{"compound": "ZnSiN₂ (zinc silicon nitride)", "space_group": "R3m", "system": "ε_biax = -2.4% in the (0001) plane, all other strains zero", "method": "PET-MAD-S 1.6 (machine-learned potential)", "remark": "without LO-TO splitting", "highest Γ-point phonon frequency [cm^-1]": 1056}
{"compound": "HfNb3O8", "space_group": "Pmmm", "method": "MACE-MPA-0 (machine-learned potential)", "volume [Å3/atom]": 12}
{"compound": "MgO (magnesium oxide)", "system": "two-dimensional structure", "method": "DFT (r2SCAN)", "electron affinity (EA) [eV]": 1.7}
{"compound": "Sr₂ZrGeO₆", "space_group": "Fm-3m", "method": "rigid-ion Morse (force field)", "volume [Å3/atom]": 13}
{"compound": "Mn₂AsCl", "space_group": "P4mm", "method": "rev-vdW-DF2", "volume [Å3/atom]": 20}
{"compound": "Mn-Fe-Pd-Ni compound MnFePd₃Ni₃", "space_group": "Pmmm", "system": "ε_[010] = +2.4%, uniaxial", "method": "DFT-PBEsol", "net magnetization [μ_B/atom]": 1.2}
{"compound": "ZnS", "space_group": "P63/mmc", "system": "on the lattice of NiS", "method": "DFT-PBE", "lowest Γ-point phonon frequency excluding acoustic modes (imaginary reported as negative) [cm^-1]": 125.3}
{"compound": "body-centered cubic molybdenum", "method": "SevenNet-0 (machine-learned potential)", "longitudinal sound velocity vl (polycrystalline) [km/s]": 5.220, "vt (polycrystal) [km/s]": 1.263, "elastic-constant Debye temperature TD [K]": 170.8, "expt.": "longitudinal speed of sound 6.25 km/s (polycrystal, 295 K), transverse speed of sound 3497 m/s, or 3.497 km/s (bcc, polycrystal), Debye temperature 450 K (bcc)"}
{"compound": "Mn₂SeO₅", "space_group": "C2/m", "method": "PBE+U", "formation enthalpy [eV per atom]": -1.6}
{"compound": "ZrWN", "space_group": "Cm", "method": "DFT (LDA)", "formation enthalpy [eV per atom]": -1.1}
{"compound": "yttrium osmium aluminum silicide YOs₃AlSi", "space_group": "P6₃/mmc", "method": "MACE-MPA-0 (machine-learned potential)", "bulk modulus K [GPa]": 198}
{"compound": "ZnPTe3", "space_group": "R-3", "system": "on the lattice of MnPTe3", "method": "rev-vdW-DF2", "remark": "doubtful", "mean density of states in a window of roughly ±0.2 eV centred on EF [states/eV per atom]": 0.146}
{"compound": "Ga₄Al₂P₅Sb", "space_group": "Cm", "system": "ε_biax = +1.6% in the (010) plane, all other strains zero", "method": "vdW-DF-C09", "calculated direct band gap [eV]": 0.521}
{"compound": "rutile HfO2", "space_group": "P42/mnm", "method": "DFT (r2SCAN)", "volume [Å3/atom]": 12, "expt.": "HfO2 (P21/c): volume 11.53 Å³/atom (diffraction)"}
{"compound": "ordered WSe₁.₅Te₀.₅", "system": "two-dimensional structure, +2% in-plane biaxial strain", "method": "MACE-MPA-0+D3(BJ) (machine-learned potential)", "strain energy per atom [meV/atom]": 11.31, "avg. in-plane σ2D (tension > 0) [N/m]": 2.707}
{"compound": "Pt₇NiGe₂Si₆", "space_group": "Pm", "system": "ε_[100] = -1.6%, uniaxial", "method": "DFT (LDA)", "volume [Å3/atom]": 15}
{"compound": "Ga₂Al₂GeO₈", "space_group": "Cm", "method": "DFT-PBEsol", "min. O–1NN distance [angstrom]": 1.766, "maximum distance from O to its first-shell neighbors [angstrom]": 2.059}
{"compound": "potassium copper antimonide K₂CuSb", "space_group": "Cmcm", "system": "ε_biax = +2% in the (001) plane, all other strains zero", "method": "DFT (r2SCAN)", "electron effective mass [m₀]": 0.43}
{"compound": "Ca6AuGa", "space_group": "C2/m", "method": "PET-OMAD-S (machine-learned potential)", "remark": "without LO-TO splitting", "highest Γ-point phonon frequency [cm^-1]": 191}
{"compound": "Li2TaNbO6", "space_group": "P4/mmm", "method": "DFT-PBE", "calculated direct band gap [eV]": 2.059}
{"compound": "HgCdTe2", "space_group": "R-3m", "method": "LDA (VWN)", "mean density of states in a window of roughly ±0.2 eV centred on EF [states/eV per atom]": 0.542, "Fermi velocity averaged over the Fermi surface [10⁵ m/s]": 6.633}
{"compound": "tungsten titanium oxide WTiO₄", "space_group": "C2/m", "method": "WC", "calculated band gap [eV]": 0.0}
{"compound": "Cu₄As₂Se", "space_group": "P-6m2", "method": "HSE03", "calculated band gap [eV]": 0.0}
{"compound": "wurtzite zinc telluride", "space_group": "P6₃mc", "method": "MACE-MPA-0+D3(BJ) (machine-learned potential)", "remark": "without LO-TO splitting", "highest Γ-point phonon frequency [cm^-1]": 180, "expt.": "ZnTe (F-43m): highest zone-centre phonon 176.8 cm⁻¹ (inelastic neutron scattering at room temperature)"}